crystal; symmetry; system; experiment; functional; remark; result
non-crystalline In–Ga–Zn oxide with [In]:[Ga]:[Zn] = 2:3:1; -; "O atom (bonded to 1 In and 2 Ga; 2.07 Å from the defect) at interstitial H (charge +1; as a hydroxyl; nearest metals Ga at 2.4 Å, In at 2.4 Å, Zn at 2.5 Å, Ga at 2.6 Å and Ga at 2.9 Å)"; -; LAK on r2SCAN geometries; "such values missed their lab check; a learned potential made the glass"; ¹⁷O C_Q 4.48 MHz
Ru; P63/mmc; Nb on Ru's site; -; PBEsol + defect scattering theory; -; average residual resistivity per at.% over crystal directions, dilute limit 2.54 μΩ cm per at.%
silicon (100) surface in the 2×1 reconstruction with one hydrogen atom at each end of every dimer; -; etch step (*Si)2(*SiH)Si(NH2) + HF(g) → (*Si)2SiF(NH2) + *SiH2 (HF breaking the Si-Si dimer bond), computational cell spanning 1.18 nm² in the surface plane; -; r2SCAN+rVV10; -; "ZPE correction to Ea (adsorbed state → TS) -0.18 eV; change in zero-point energy from the separated reactants to the transition state -0.07 eV; ΔZPE_ads (before reaction) 0.11 eV; ZPE correction to ΔE_rxn (product relative to separated reactants) 0.05 eV"
amorphous TiO2 with 4.1 OH per nm²; -; "reaction O-[C6H11]* + Ru(EtCp)2 → O-Ru(EtCp)* + [C6H11]EtCp (Ru(EtCp)2 = bis(ethylcyclopentadienyl)ruthenium) at a full inhibitor layer of 3-hexyne (bound by hexyne + H* → C6H11*; 2.7 per nm²), 1.46 nm² cell"; -; r2SCAN+rVV10; "an unconfirmed saddle; one patch of a glass that a learned potential made"; "reacting C–C distance in the transition state 2.13 angstrom; Ru–O distance between the reacting atoms in the transition state 2.13 angstrom; C–O distance between the reacting atoms in the transition state 1.37 angstrom; shortest of 5 reacting Ru–C distances in the TS geometry 2.17 angstrom; longest of 5 reacting Ru–C distances in the TS geometry 2.98 angstrom"
isolated neutral O–Zn atom pair; -; lowest electronic state found, positive when Zn carries the partial positive charge; -; scalar-relativistic r2SCAN; -; "dipole at 1.5 Å internuclear separation 4.83 D; dipole at 1.6 Å internuclear separation 5.18 D"
clean molybdenum (110) surface; -; "reaction Mo(PhEt)2 → C16H19Mo* + H* (by C-H scission; Mo(PhEt)2 = bis(ethylbenzene)molybdenum) at a full inhibitor layer of aniline (bound by aniline → C6H6N* + ½ H2; 2.6 per nm²), less one molecule per cell,, cell footprint 1.54 nm²"; -; r2SCAN+rVV10; a spectator ligand has slipped on or left its metal; "C–H distance between the reacting atoms in the transition state 1.32 angstrom; H–Mo distance between the reacting atoms in the transition state 1.85 angstrom; C–Mo distance between the reacting atoms in the transition state 2.29 angstrom"
gaseous CoCp(CO); -; name: carbonyl(cyclopentadienyl)cobalt; -; ωB97X-D3(BJ); -; "stockholder (Hirshfeld) charge on Co 0.15 e; total Hirshfeld charge of the cyclopentadienyl group -0.13 e; net Hirshfeld charge on coordinated CO -0.02 e; spin population (Hirshfeld) of the cobalt atom 1.88; Hirshfeld spin population of the cyclopentadienyl (Cp) group 0.14; Hirshfeld fragment spin population ρ_spin of the carbonyl ligand -0.02"
LiPt; P-6m2; -; a = 2.728, c = 4.226 Å (diffraction); r²SCAN; -; "cell length a 2.739 angstrom; c-axis length 4.186 angstrom"
anatase TiO2 with 2 Lu for Ti and 1 O vacancy in 16 formula units; -; lowest arrangement found, stress-free, space group P1; -; r2SCAN+rVV10; not checked against measurements; "average Lu–ligand bond length 2.151 angstrom; min. Lu bond length 2.060 angstrom; effective CN of Lu atoms 5.7; maximum displacement of lutetium atoms from their ideal sites 0.06 angstrom; average Ti–ligand bond length 1.934 angstrom; min. Ti bond length 1.809 angstrom"
gaseous SiMe3(SMe); -; name: (methanethiolato)trimethylsilane; -; binary-encounter-Bethe (BEB) theory on Hartree-Fock orbitals with an ωB97M-V threshold; not checked against measurements; "total electron ionization cross section at 10 eV 0.326 Å²; total electron ionization cross section at 12 eV 0.956 Å²; total electron ionization cross section at 15 eV 2.67 Å²; total electron ionization cross section at 20 eV 7.03 Å²; total electron ionization cross section at 30 eV 13.1 Å²; total electron ionization cross section at 50 eV 17.8 Å²"
[Ga(NH₃)(H₂O)₅]³⁺ complex in water; -; singlet with an octahedral ligand arrangement; -; ωB97M-V/SMD//B3LYP-D4 with 12 explicit outer waters; -; total intrinsic atomic orbital (IAO) charge on the outer waters 0.87 e
Si-terminated MoSi₂(101̄1) slab (hexagonal bulk structure) with CH₃C(CH)CH adsorbed; -; -; -; optB88-vdW//rev-vdW-DF2; the same calculation in rev-vdW-DF2 missed its lab check; formation energy referenced to gas-phase CH₄ and H₂ 2.68 eV
cubic BN; F4̄3m; Feᵢ, in the q = +2 charge state; -; PBEsol (partly with r2SCAN force constants) + T-matrix; "not checked against measurements; the defect's scattering is probably a little low; a weak resonance can come from the cell's size; from a small supercell, whose images affect the defect strongly; rough, as an atom is too loosely held to be harmonic"; ν_res for phonon scattering 2.0 THz
α-Al2O3; R-3c; Sb on Al's site, charge -1, spin 1/2, about C3 symmetry, nucleus: Al with 6 O at 1.88 to 2.00 Å, 3.17 Å from the atom with the most spin; -; PBEsol on HSE06 geometries; -; "²⁷Al quadrupolar coupling constant 2.33 MHz; net unpaired spin inside the atomic Voronoi polyhedron 0.028 electrons"
substitutional Ga at a top-layer Ni site of the Ni-terminated δ-Ni₂Si(100) surface; -; axis convention b < a < c; -; RPBE on rescaled rev-vdW-DF2 geometries; the same calculation in rev-vdW-DF2 missed its lab check on pure metals; segregation energy relative to the equivalent site 4.4 Å below the surface (negative if this site is favored) -1.59 eV
cubic NiSi₂; Fm3̄m; isolated [100] nanowire with a diameter of 1.21 nm, made, 48 atoms/cell, cell formula Ni₁₆Si₃₂; -; r²SCAN; -; "mean change in bond length after relaxation, relative to the as-cut structure -0.9 %; largest center-to-center distance between atoms across the nanowire 10.8 angstrom"